Calculated properties

Formula, Symmetry, measured, Theory, Remark, Result
Cs3KO, P63/mmc, -, DFT-PBE, -, density 2.27 g/cm³; energy above competing phases 13 meV/atom; cohesive energy 1.85 eV/atom; states at Fermi level 0.15 per eV per atom
Ca3Fe2O5Br2, Fmm2, -, DFT-r2SCAN, -, calculated least direct gap 1.77 eV
ScNbAl4, F-43m, -, DFT-r2SCAN, -, formation energy -0.47 eV/atom
Tl3BrCl2, P-3m1, -, r2SCAN+rVV10, -, density 7.42 g/cm³; energy above competing phases 5 meV/atom; cohesive energy 2.98 eV/atom
Be2PdS3, P-4m2, -, DFT-r2SCAN, -, volume 15.9 Å³/atom
B2O3, R32, B2O3 (P3121): volume = 9.05 Å³/atom (diffraction), DFT-HSE06, -, volume 15.2 Å³/atom
CoRhO4, P2/m, -, DFT-r2SCAN, -, formation energy -1.02 eV/atom
Sr2GdOsO6, C2/m, -, "a search for the first reaction (r2SCAN), in part estimated by learned potentials", the crystal is unstable, energy given off on taking up CO2 1.83 eV per molecule
rock-salt CaS, -, -, r2SCAN+rVV10, -, magnetic moment 0.00 μB/atom
Li4BiS2Br3, P3m1, -, r2SCAN with spin-orbit coupling, -, spin splitting at the valence edge in r2SCAN 6 meV; spin splitting at the conduction edge in r2SCAN 53 meV; Rashba coefficient of the conduction edge in r2SCAN 0.83 eV Å; share of the conduction edge's spins on one axis in r2SCAN 50 %; overall share of the conduction edge's spins on one axis in r2SCAN 50 %
K2Be(SO4)2, P1, -, DFT-HSE06, -, calculated band gap 6.29 eV
SbSI, R3, "SbSI (Pnma): density = 5.33 g/cm³ (308 K, X-ray)", DFT-r2SCAN, -, density 3.97 g/cm³; cohesive energy 2.59 eV/atom
Ra2Ba2Ta2O9, P-3m1, -, DFT-HSE06, -, calculated least direct gap 4.78 eV; density 7.77 g/cm³; energy above competing phases 52 meV/atom
SrPd2AuGa2, Imma, -, DFT-r2SCAN, -, magnetic moment 0.00 μB/atom
CsTlBr3, Fm-3m, -, r2SCAN+rVV10, -, share of Tl s in the valence edge 33 %
La2O2Se, P-3m1, -, DFT-r2SCAN, -, shear modulus 50 GPa; Young's modulus 129 GPa
K6OI2, Fm-3m, -, r2SCAN+rVV10, -, density 2.39 g/cm³; cohesive energy 2.34 eV/atom
SrMg4Se5, R-3m, -, DFT-r2SCAN, -, formation energy -1.60 eV/atom
CuMnCrO4, P4122, -, r2SCAN+U, -, calculated band gap 0.22 eV
CaMgO2, R-3m, -, DFT-r2SCAN, -, magnetic moment 0.00 μB/atom
PaOBrF2, Pnma, -, r2SCAN+rVV10, -, formation energy -3.42 eV/atom
EuZn, Pm-3m, -, DFT-r2SCAN, -, formation energy -0.29 eV/atom
HfIrSn, F-43m, -, DFT-r2SCAN, -, density 12.81 g/cm³; cohesive energy 6.38 eV/atom; states at Fermi level 1.176 per eV per atom
SrPtSi, P63/mmc, -, DFT-PBE, -, formation energy -0.88 eV/atom